DFT results

r2SCAN+rVV10 run on orthorhombic YAcS3 [Pnma] finished: cell volume per atom = 26 Å³ per atom
r2SCAN run on ellisite (Tl3AsS3) finished: cell volume per atom = 28 Å³ per atom [measured: volume 26.41 Å³/atom (diffraction)]
vdW-DF3-opt2 run on orthorhombic LaThTe6 [Amm2] finished: cell volume per atom = 32 Å³ per atom
r2SCAN run on NpO3F [Immm] finished: cell volume per atom = 15 Å³ per atom
r2SCAN run on RbNa5Be8O11 [P-1] finished: cell volume per atom = 11 Å³ per atom [measured: volume 10.89 Å³/atom (diffraction)]
r2SCAN run on hexagonal SmTh2Al6 [P6/mmm] finished: cell volume per atom = 23 Å³ per atom
r2SCAN+rVV10 run on rhombohedral K2Li6Pd [R-3m] finished: cell volume per atom = 29 Å³ per atom
r2SCAN run on β-moly disilicide [P6222] finished: cell volume per atom = 13 Å³ per atom [measured: MoSi2 (I4/mmm): volume 13.42 Å³/atom (diffraction)]
LDA run on AlRh2V3O12 [Cmcm] finished: cell volume per atom = 11 Å³ per atom
r2SCAN run on orthorhombic CaCuAl2 [Cmcm] finished: cell volume per atom = 20 Å³ per atom
r2SCAN run on monoclinic CsKGeO3 [C2/m] finished: cell volume per atom = 20 Å³ per atom
r2SCAN run on orthorhombic Zr5Sn2Si [Cmcm] finished: cell volume per atom = 22 Å³ per atom
PBE run on hexagonal close-packed technetium finished: cell volume per atom = 14 Å³ per atom [measured: volume 14.30 Å³/atom (diffraction)]
r2SCAN run on cubic Ni3Ga4 [Ia-3d] finished: cell volume per atom = 13 Å³ per atom [measured: volume 13.27 Å³/atom (diffraction)]
r2SCAN+rVV10 run on cubic caesium zirconium chloride [Fm-3m] finished: cell volume per atom = 30 Å³ per atom [measured: volume 31.50 Å³/atom (diffraction)]
r2SCAN run on trigonal BiIrWO6 [P312] finished: cell volume per atom = 13 Å³ per atom